Simulation summary

formula; space group; theory; remark; result; measured
ordered GaP0.25As0.75; R3m; r²SCAN; -; calculated minimum direct energy gap 1.179 eV; GaP0.25As0.75 (alloy, F-43m): band gap 1.72 eV (film, photoluminescence)
rock-salt zinc telluride; -; PET-OMAD-S (machine-learned potential); -; "polycrystalline shear modulus in the Voigt-Reuss-Hill approximation 21.83 GPa; Young's modulus (Voigt–Reuss–Hill average) 58.10 GPa; C11 116.6 GPa; C12 27.48 GPa; C44 12.94 GPa; Voigt-Reuss-Hill Poisson ratio ν_VRH 0.331"; ZnTe (F-43m): shear modulus 23.5 GPa, Young's modulus 61.1 GPa, Poisson's ratio 0.31
ilmenite CdTiO3; R-3; PET-OMAD-S+D3(BJ) (machine-learned potential); -; volume per atom 11.5 Å3/atom; volume 11.85 Å³/atom (diffraction)
ordered Sc0.5In0.5N; P4/mmm; PBEsol; doubtful; static dielectric constant 60.9; -